Computed values

hexagonal MnTaSi(140) (P6̄2m); r2SCAN; surface formation energy: 2.44 J m-2
cubic Zn₇CuY₁₆S₃₂(100) (P4̄3m); r2SCAN; vacuum work function: 5.87 eV
ZnSb2O4 (P42/mbc); r2SCAN+rVV10; crystal density: 5.82 g/cm³; energy above the convex hull of competing phases: -10 meV/atom; cohesion energy: 4.19 eV/atom
monoclinic Al₂GaAg₈(511̄) (C2/m); r2SCAN (remark: on (51−1), O next to Al, H to Ag and Al); H₂O dissociation barrier starting from the gas-phase molecule at the r2SCAN level: 0.39 eV; r2SCAN E_act for H₂O_ads dissociation: 0.84 eV; H₂O dissociation TS energy (r2SCAN): 0.39 eV; E_ads(dissociated H₂O, adjacent fragments, r2SCAN): -0.54 eV
Zr3Co4Ge4 (Immm); r2SCAN; shear modulus μ: 92 GPa; Young's modulus E: 229 GPa
rhombohedral IrRu₂Ba₃O₉(101̄4) (R3̄m); r2SCAN; surface formation energy: 1.03 J m-2
monoclinic Sc₃Te₂Se₂(001) (C2/m); r2SCAN; surface formation energy: 0.34 J m-2
cubic Cs₂Te (Fm3̄m); r2SCAN+rVV10; formation energy per atom: -1.24 eV/atom; vs experiment: Cs2Te (Pnma): formation enthalpy = -363 kJ/mol (at 298.15 K, by solution calorimetry)
BaSi4O9 (P-6c2); r2SCAN; atomic volume: 12.3 A^3/atom
Ba7YW8O32 (C2), (021) surface; r2SCAN; surface formation energy: 0.54 J m-2
BiPS4 (Ibca); r2SCAN+rVV10, without spin-orbit coupling, at 300 K; electron density-of-states effective mass: 0.54 m_e; density of states effective mass of holes mdh: 3.88 m_e
tetragonal Sn₃LiTe₄ (I4/mmm); r2SCAN+rVV10; formation energy per atom: -0.42 eV/atom